Calculated properties

Mg2MnI3Br3 (P1) was studied in r2SCAN+rVV10, where its net spin moment equals 0.56 μ_B/atom.
In3GaAs4 (P3m1) was studied in HSE03, where its theoretical highest occupied to lowest unoccupied eigenvalue gap equals 0.186 eV.
AuAg12In2Sn (P4mm) was studied in N12, where its electronic DOS in a window of about ±0.4 eV centered on the Fermi energy equals 0.294 states/eV per atom.
MgSiPAs(010) (Cc) (12.4 Å thin film) was studied in r2SCAN meta-GGA, where its conduction band minimum below the vacuum level equals 4.25 eV.
Within HSE06 hybrid DFT, ordered GeSe0.5Te0.5(11-20) (R3m) (4.1 Å thin film) is found to have a theoretical lowest direct bandgap of 1.592 eV.
The Pd_Co defect in ScZrRuCo (F-43m) (1-in-8 replacement) was studied in PET-OMat-S (machine-learned potential), where its substitution energy equals -0.72 eV.
Within HSE06 hybrid DFT, W6Ag(10-11) (R-3) (7.8 Å thin film) (remark: doubtful: it includes the strain energy of another functional's geometry) is found to have a surface energy σ of 3.46 J/m2.
A sheet of VPdTe4 (Cm) (2 layers) was studied in r2SCAN+D3(BJ) (remark: doubtful), where its work function equals 4.73 eV.
Within HSE06 hybrid DFT, C54 RuAl2 is found to have a theoretical max. energy gap near E_F of 0.610 eV and a theoretical highest occupied to lowest unoccupied eigenvalue gap of 0.610 eV. Experimentally, it has a band gap of 0.3 eV (polycrystal, 95% dense, Arrhenius fit of resistivity above 500 K).
The (100) surface of Pd2SeS3 (P21) (5.8 Å film) was studied in r2SCAN meta-GGA, where its conduction band minimum below the vacuum level equals 4.74 eV.
CrP (P-6m2) was studied in r2SCAN meta-GGA, where its electronic DOS in a window of about ±0.4 eV centered on the Fermi energy equals 0.529 states/eV per atom.
Within MS1, CsAlCl4 (Pnma) is found to have a theoretical max. energy gap near E_F of 6.427 eV and a theoretical highest occupied to lowest unoccupied eigenvalue gap of 6.427 eV.
Co2PdNi6(001) (C2/m) (21.3 Å thin film) was studied in r2SCAN meta-GGA, where its electronic DOS in a window of about ±0.2 eV centered on the Fermi energy equals 1.049 states/eV per atom, its degree of spin polarisation around E_F equals -73.23 % and its maximum local spin moment equals 2.047 Bohr magnetons.
Within rev-vdW-DF2, Hf2TaSe6 (C2/m) (remark: without LO-TO splitting) is found to have a top zone-centre optical mode of 232 cm-1.
BeIn2GeN4 (I-42m) was studied in DFT (PBEsol), where its orientationally averaged effective hole mass (harmonic average) equals 0.254 m_e.
The V_Hf[0] defect (site 4 of 4) in Hf4Ti2CN5 (P3m1) (48-atom simulation cell, with respect to the elemental phases) was studied in r2SCAN+SOC (remark: doubtful: it includes the strain energy of another functional's geometry), where its energy of formation equals 5.09 eV.
Zr2Ir2Al3Ga (Cm) was studied in r2SCAN meta-GGA, where its average bond length from Ga to its 12 closest atoms equals 2.896 angstrom and its average bond length from Al to its 12 closest atoms equals 2.892 angstrom.
Within r2SCAN+D3(BJ), the S_i[0] defect in ordered PtS0.6Se1.2Te0.2 (P3m1) (45 atoms/cell) is found to have a largest displacement magnitude among host-lattice atoms of 0.716 angstrom.
Mg2ZnSSe2(100) (Cmc21) (18.5 Å thin film) was studied in rev-vdW-DF2, where its theoretical energy gap equals 2.35 eV.
Within HSE06 hybrid DFT, the (010) surface of BaYCuSe3 (P21/m) (4.1 Å film) is found to have an average nearest-neighbor distance of 2.634 angstrom, a slab thickness between the outermost nuclei of 3.383 angstrom and a smallest interatomic separation of 2.401 angstrom.
Within PBEsol+DMFT, the V_Mn[0] defect in NaCuMnSe2 (Cm) (30 atoms/cell) is found to have a long-time d-shell moment in the paramagnet (maximum over sites) of 4.656 Bohr magnetons and a largest instantaneous d-electron local moment of 4.694 Bohr magnetons.
Within DFT-LDA, a film, in (110) orientation, of Ta2W (film thickness ~9 Å, {611}-oriented with respect to the parent cubic axes) is found to have a work function of 4.35 eV.
A sheet of ZrTe was studied in r2SCAN meta-GGA, where its lattice parameter a equals 3.785 angstrom and its thickness t measured between outermost atomic centres equals 4.311 angstrom.
Within DFT (PBEsol), a film, in (001) orientation, of Pd2AuCu2 (approximately 9 Å in thickness, {110}-oriented in the parent tetragonal frame, platinum in place of the outermost palladium) is found to have an average nearest-neighbor distance of 2.534 angstrom, a thickness t measured between outermost atomic centres of 7.274 angstrom and a nearest-neighbour separation between a substitutional atom and the host film of 2.490 angstrom.
Within r2SCAN meta-GGA, BaFe2Se4 (I4/m) (remark: not the ground state; doubtful) is found to have an electronic DOS in a window of about ±0.4 eV centered on the Fermi energy of 0.841 states/eV per atom.
The W_Mo defect in YMoN3 (C2/c) (1-in-8 replacement) was studied in HSE06 hybrid DFT, where its lattice parameter a equals 10.98 angstrom, its b-axis length equals 9.485 angstrom, its length of lattice vector c equals 6.228 angstrom, its mean distance between the dopant and its 4 nearest neighbours equals 1.854 angstrom and its ΔV/V (per-atom volumes) equals 0.364 %.
The Ni_Zn[0] defect in Ni2ZnAl2 (P4/mbm) (30-atom simulation cell, with respect to the elemental phases) was studied in HSE06 hybrid DFT (remark: doubtful: it includes the strain energy of another functional's geometry), where its energy of formation equals 0.02 eV.
The V_As[0] defect in CrCo5As (P4/mmm) (28 atoms/cell) was studied in PBEsol+DMFT, where its long-time d-shell moment in the paramagnet (maximum over sites) equals 0.659 Bohr magnetons and its largest instantaneous d-electron local moment equals 2.313 Bohr magnetons.
Within HSE06 hybrid DFT, the Re_Mo defect (next to 8 Mo and 4 Ni) in Mo6PtNi (P4/mmm) (1-in-24 replacement) is found to have a substitution energy of -0.64 eV.
Within r2SCAN meta-GGA, GdBiO4(001) (P21/c) (11.6 Å thin film) is found to have a net spin moment of 1.17 μ_B/atom.
Within HSE06+D3(BJ), Ta3Re3S11Cl (P-1) (far pair) (remark: doubtful: it includes the strain energy of another functional's geometry) is found to have a defect–defect interaction energy (negative if attractive) of 0.129 eV.
Pd2Sn (P-62m) was studied in DFT (PBEsol), where its ΔH_f equals -0.57 eV per atom.